First-principles data

Q: What does PET-MAD-S 1.6 (machine-learned potential) give for Ge5Si3C4 (Pm)?
A: The formation energy per atom is 0.45 eV/atom.

Task: estimate the vdW-DF2 result for the (110) surface of rock-salt PbTe (Fm-3m) (6.9 Å film) (remark: doubtful: it includes the strain energy of another functional's geometry).
Answer: E_surf 0.43 J/m²

Q: What does r2SCAN give for Ag₂ZnSiO₄ (No. 7)?
A: The cell volume per atom is 13.0 Å3/atom.
In the lab, it shows a volume of 12.98 Å³/atom (diffraction).

Q: What does r2SCAN give for Nb on the Zr site in zirconium nitride (No. 194) (substitution level 1/18)?
A: The ΔE_sub is 1.36 eV.

Task: estimate the PBE0@PBE result for HInO₂ (No. 31).
Answer: computed E_gap 4.61 eV
Measurements on HInO2 (Pmn21) find an optical gap of 3.7 eV (at an unstated temperature, by diffuse reflectance, on a powder).

Task: estimate the PBE0@PBE result for the neutral O self-interstitial in CdZnIn₄O₈ (No. 216) (supercell of 28 atoms) (remark: doubtful).
Answer: computed largest energy gap near the Fermi level 2.726 eV

Task: estimate the r2SCAN result for PbSiCS (R3m) (remark: doubtful).
Answer: hole effective mass (harmonic mean over directions) 0.786 mₑ

Q: What does PBEsol give for tetragonal lithium indium oxide?
A: The lattice constant a is 4.334 Å, the unit cell dimension c is 9.284 Å, the density ρ is 5.856 g cm⁻³, the average nearest-neighbor distance is 2.172 Å and the minimum distance between any two atoms is 2.172 Å.
Experimentally, it has a = 4.3, c = 9.32 Å (tetragonal α-LiFeO2 structure).

Task: estimate the WC result for the (112̄0) face of InAl₂As₃ (No. 156) (8.2 Å thick).
Answer: VBM depth below vacuum 5.12 eV

Task: estimate the HSE06 result for a slab model of the (100) surface of ordered GaAs₀.₄Sb₀.₆ (approximately 8 Å thick, {110} in cubic notation, with nitrogen replacing the outermost arsenic).
Answer: computed E_gap 1.38 eV

Task: estimate the HSE06@PBE result for the (112̄0) face of Ga₃P₂As (No. 156) (5.8 Å thick).
Answer: electron affinity 4.73 eV

Q: What does PET-OMAD-S (machine-learned potential) give for ZrWC₂ (No. 187)?
A: The cell volume per atom is 11.6 Å3/atom.

Task: estimate the HSE06 result for a slab model of the (001) surface of strontium sulfide (thickness: approx. 9 Å).
Answer: VBM depth below vacuum 5.09 eV

Q: What does PBE give for the (100) face of ordered Hf₀.₅Zr₀.₅O₂ (No. 65) (13.7 Å thick) (remark: doubtful: it includes the strain energy of another functional's geometry)?
A: The E_surf is 0.87 J/m².

Task: estimate the LDA result for Te on the Cl site in α-beryllium chloride (12.5% Te-doped).
Answer: net spin magnetic moment per cell 1 μ_B and largest atomic spin magnetic moment 0.369 μ_B

Q: What does PBEsol give for the (101̄0) face of Au₂CuSn₃ (No. 164) (3.7 Å thick)?
A: The E_vac − EF is 4.44 eV.

Task: estimate the r2SCAN+D3(BJ) result for P on the S site (next to 3 Mo) in TiMoS₄ (No. 187) (substitution level 1/16).
Answer: lattice constant a 3.259 Å, unit cell dimension c 11.95 Å, average distance from the dopant site to its 3 nearest neighbors 2.413 Å and change in cell volume per atom -0.538 %

Q: What does HSE06@PBE give for the neutral O self-interstitial in ordered Ge₀.₂₅Si₀.₇₅O₂ (No. 65) (supercell of 24 atoms)?
A: The computed largest energy gap near the Fermi level is 5.505 eV and the computed electronic gap between occupied and empty levels is 5.505 eV.

Q: What does PBE give for CrW₃ (No. 225)?
A: The cell volume per atom is 15.1 Å3/atom.

Q: What does HSE06 give for the (010) surface of TaNbP2 (Imm2) (6.7 Å film) (remark: doubtful)?
A: The E_vac − EF is 5.07 eV.

Task: estimate the HSE06 result for SnGeSeTe (No. 8) (remark: doubtful: the gap is so narrow that the bands may be crossed or inverted).
Answer: computed E_gap 0.14 eV

Task: estimate the LDA result for a neutral Sn-on-Au antisite in half-Heusler ScAuSn (F-43m) (24-atom cell) (remark: doubtful: the moment doesn't fit the electron count, so bands are partly filled on this k-mesh).
Answer: net spin magnetic moment per cell 0.752 μ_B and largest atomic spin magnetic moment 0.075 μ_B

Task: estimate the PBEsol result for the (001) face of sodium hydride (No. 225) (7.2 Å thick).
Answer: VBM depth below vacuum 4.11 eV

Q: What does PBEsol give for the (112̄0) face of ordered Cd₀.₂Zn₀.₈Te (No. 160) (4.3 Å thick)?
A: The computed lowest direct band-gap energy E_dir is 2.271 eV.

Q: What does r2SCAN+rVV10 give for neutral antisite Ta on the Al sublattice (site 1 of 6) in Ti₂TaNbAl₁₂ (No. 47) (vs. pure elements, 32 atoms/cell) (remark: doubtful: it includes the strain energy of another functional's geometry)?
A: The formation enthalpy is 0.88 eV.

Q: What does r2SCAN+D3(BJ) give for zinc silicon nitride (No. 156)?
A: The formation energy per atom is -0.67 eV/atom.

Task: estimate the vdW-DF-cx result for the (11-20) surface of TiNbCN (P3m1) (7.4 Å film).
Answer: E_vac − EF 3.47 eV

Task: estimate the PBE+D3 result for a slab model of the (112̄0) surface of gallium phosphide (≈8 Å thick, P → As substitution at the outermost P sites).
Answer: VBM depth below vacuum 5.23 eV

Q: What does PBE give for the neutral Ba self-interstitial in BST50 (No. 160) (supercell of 30 atoms)?
A: The computed largest energy gap near the Fermi level is 1.976 eV and the computed electronic gap between occupied and empty levels is 0.000 eV.
Experiment gives Ba0.5Sr0.5TiO3 (alloy, Pm-3m) an optical gap of 3.2 eV (film, spin-coated at 8000 rpm on Si(100), annealed 850 C, reflectance Tauc plot).

Q: What does r2SCAN+D3(BJ) give for a 2D sheet of Bi₂Sb₂SeTe₂S₃ (remark: doubtful)?
A: The VBM depth below vacuum is 5.53 eV.

Q: What does PBE give for the (112̄0) face of Li₂NbBiO₆ (No. 148) (10.5 Å thick)?
A: The electron affinity is 6.28 eV.

Task: estimate the AM05 result for the (11-20) surface of InScN2 (P3m1) (5.3 Å film) (remark: doubtful: it includes the strain energy of another functional's geometry).
Answer: E_surf 1.54 J/m²